First-principles data

Calculations on AuPbSb (#216) with HSE06 yield a near-Fermi-level density of states (DOS, window half-width ≈ 0.2 eV) of 0.192 states/eV per atom and a mean carrier speed at the Fermi energy of 7.707 10⁵ m/s.
Calculations on CaAuCuGe<sub>2</sub> (#119) with MS-PBEl yield a near-Fermi-level density of states (DOS, window half-width ≈ 0.2 eV) of 0.302 states/eV per atom.
With HSE06, we obtain for Hf<sub>4</sub>P (#221) a bulk modulus of 127 GPa.
Measurements on unstrained V3Au (Pm-3m) find a volume of 15.57 Å³/atom (diffraction). Calculations on A15 V<sub>3</sub>Au (#223) ((001)-plane biaxial strain: +2.4%) with PBEsol yield a V/N of 14 Å³/atom.
With LDA, we obtain for Ag<sub>2</sub>Fe<sub>2</sub>TeS<sub>3</sub> (#5) (remark: not the ground state; doubtful) a near-Fermi-level density of states (DOS, window half-width ≈ 0.2 eV) of 0.664 states/eV per atom.
Calculations on CsYBiH (#156) with PBEsol yield a V/N of 37 Å³/atom.
With PBEsol, we obtain for AgTi<sub>4</sub> (#139) (strained +4.5% in shear between [100] and [001]) a near-Fermi-level density of states (DOS, window half-width ≈ 0.2 eV) of 1.251 states/eV per atom, a ΔE vs. the undeformed cell of 7.114 meV atom⁻¹ and a τ of 3.086 GPa.
With PET-OMat-S+D3(BJ) (machine-learned potential), we obtain for BeZn2Se2Te (P3m1) a formation energy per atom of -0.6 eV atom⁻¹.
With PBEsol+DMFT, we obtain for Cu3Au-type MnNi<sub>3</sub> a largest persistent d-electron local moment in the paramagnet of 3.440 μ_B and a largest instantaneous d-electron local moment of 3.621 μ_B.
Experiment gives BiCuSeO (ZrCuSiAs type, P4/nmm) at ambient pressure a band gap of 0.8 eV. With M05-2X, we obtain for BiCuSeO (#129) (P = 12 GPa) a computed bandgap energy of 4.4 eV.
With r2SCAN, we obtain for TiPt<sub>2</sub>In (#225) (with the lattice vectors of TiNi<sub>2</sub>In) (remark: without LO-TO splitting) a highest-frequency Γ mode without LO–TO splitting of 268 1/cm.
Calculations on CdInGaSe<sub>2</sub>Te<sub>2</sub> (#5) with r2SCAN yield an electron effective mass of 0.16 m0.
With optB88-vdW, we obtain for Sc<sub>2</sub>S<sub>2</sub>Te (#164) a computed bandgap energy of 0.8 eV.
Calculations on NbRuAl<sub>2</sub> (#123) with MACE-MPA-0 (machine-learned potential) yield a bulk modulus of 163 GPa.
Calculations on Be<sub>2</sub>Zn<sub>3</sub>S<sub>2</sub>Se<sub>3</sub> (#160) with r2SCAN (remark: without LO-TO splitting) yield a highest-frequency Γ mode without LO–TO splitting of 602 1/cm.
With PBEsol, we obtain for CsBe4P3 (P4/mmm) (remark: doubtful) an ε<sub>s</sub> of 15.